Simulation summary

1. AlRhPd2 in P4/mmm: HISS volume 14 Å³/atom
2. Y2CaO4 in Fd-3m: r2SCAN+D3(BJ) highest zone-centre vibration of the computed cell 566.8 cm⁻¹
3. SnZn4SiO8 in F-43m: HSE06 (remark: doubtful: it includes the strain energy of another functional's geometry) formation energy -1.8 eV/atom
4. InGeGaTe3 in I4mm, (100) in-plane biaxial strain of +2%: HSE06 volume 29 Å³/atom
5. Ir2NiCoAl4 in Cmmm: HISS calculated band gap 0.0 eV
6. nickel(II) telluride in R-3m, -2% [1-100] uniaxial strain: HSE06+D3(BJ) (remark: without LO-TO splitting) highest zone-center phonon frequency 258 cm-1
7. TiHfCSb in P-6m2: PBEsol density of states within about 0.2 eV of the Fermi level 0.560 states/eV per atom, shear modulus (Hill average) 63.10 GPa, Young's modulus (Hill average) 166.1 GPa, elastic constant C11 204.9 GPa, elastic constant C12 139.5 GPa, elastic constant C13 103.2 GPa
8. Ga6AuCa in P4/mmm: MACE-MPA-0 (machine-learned potential) formation energy -0.3 eV/atom
9. GeSiC in Imm2, -3% uniaxial strain along [100]: r2SCAN density of states within about 0.2 eV of the Fermi level 0.141 states/eV per atom, energy relative to the unstrained cell 9.682 meV/atom, uniaxial stress, positive in tension -5.546 GPa
10. In2NSb in Pmc2_1: PBEsol volume 23 Å³/atom
11. RbCsAs2F8 in C2: PBEsol lattice constant a 12.57 Å, lattice constant b 4.787 Å, lattice constant c 8.224 Å, density 3.584 g/cm³, mean distance to the nearest neighbour 2.025 Å, β of the conventional cell 103.1 °
12. GaTaHfC in P-3m1: PBEsol volume 15 Å³/atom
13. Ba4Zn4SiGePb2 in Imm2: SG4 density of states within about 0.4 eV of the Fermi level 0.423 states/eV per atom, energy of mixing from Ba2Zn2SiPb and Ba2Zn2GePb in the P-6m2 structure -0.187 meV/atom
14. La3Zn3Si2Ge in R32: r2SCAN+SOC density of states within about 0.4 eV of the Fermi level 0.592 states/eV per atom, energy of mixing from LaZnSi and LaZnGe in the P-6m2 structure -0.793 meV/atom
15. AlAgNiZr in P-3m1: PBEsol+DMFT largest lasting moment of a d shell in the paramagnet 0.063 μB, largest instantaneous moment of a d shell 1.029 μB, mass enhancement of the quasiparticles 1.095
16. ZnHgBe2Se4 in Cm: MACE-MPA-0 (machine-learned potential) formation energy -0.5 eV/atom
17. AlGa3Sb2As2 in Pm: PBEsol shear modulus (Hill average) 34.33 GPa, Young's modulus (Hill average) 86.43 GPa, highest zone-centre vibration of the computed cell 334.5 cm⁻¹, energy of mixing from Ga3AlAs4 and Ga3AlSb4 in the Pm structure 19.27 meV/atom, Poisson's ratio (Hill average) 0.259, Vickers hardness (empirical estimate) 5.184 GPa
18. AlRuBiLaO6 in R3, at 12 gigapascals: r2SCAN+D3(BJ) net magnetic moment 0.1 μB/atom
19. fluorine in Fmmm, at 2 gigapascals: rev-vdW-DF2 volume 13 Å³/atom
20. Al2CS in P-4m2, [001]–[110] shear strain: +6.75%: HSE06 calculated band gap 1.0 eV
21. AgNi3 in Pm-3m, at the lattice parameters of Ni3In: r2SCAN+SOC net magnetic moment 0.5 μB/atom
22. yttrium niobate in P2/c, +2.4% [100] uniaxial strain: HISS calculated smallest direct gap 6.283 eV, energy relative to the unstrained cell 5.721 meV/atom, uniaxial stress, positive in tension 6.404 GPa; vs observed: unstrained YNbO4 (C2/c): band gap = 4.4 eV (transmittance)
23. NbNiGe in P63mc: PBEsol density of states within about 0.2 eV of the Fermi level 0.623 states/eV per atom, shear modulus (Hill average) 90.08 GPa, Young's modulus (Hill average) 232.3 GPa, elastic constant C11 324.1 GPa, elastic constant C12 137.2 GPa, elastic constant C13 122.2 GPa
24. CoRuY4 in I422: HSE06 density of states within about 0.4 eV of the Fermi level 0.784 states/eV per atom
25. Mn2OSe in Fdd2: HSE06 calculated smallest direct gap 2.530 eV, largest spin moment on one atom 4.138 μB
26. SnZrHf2Se8 in P3m1: PET-OMat-S+D3(BJ) (machine-learned potential) formation energy -1.1 eV/atom
27. SrBa2H3O3Br3 in R3, +2% [11-20] uniaxial strain: r2SCAN+D3(BJ) calculated smallest direct gap 4.803 eV
28. Zn3Cd3S4Se2 in P3m1: TASK hole mass (harmonic mean over directions) 0.504 m_e
29. LiNaK2TeSe in I2_12_12_1: BEEF-vdW calculated smallest direct gap 2.357 eV
30. Cs2AgCl in P4/mmm: SevenNet-l3i5 (machine-learned potential) (remark: without LO-TO splitting) highest zone-center phonon frequency 85 cm-1
31. Rh5W3 in Amm2: MACE-MPA-0 (machine-learned potential) volume 15 Å³/atom
32. AgPdMg2 in P4/mmm: LDA+U+SOC (remark: doubtful) density of states within about 0.2 eV of the Fermi level 0.344 states/eV per atom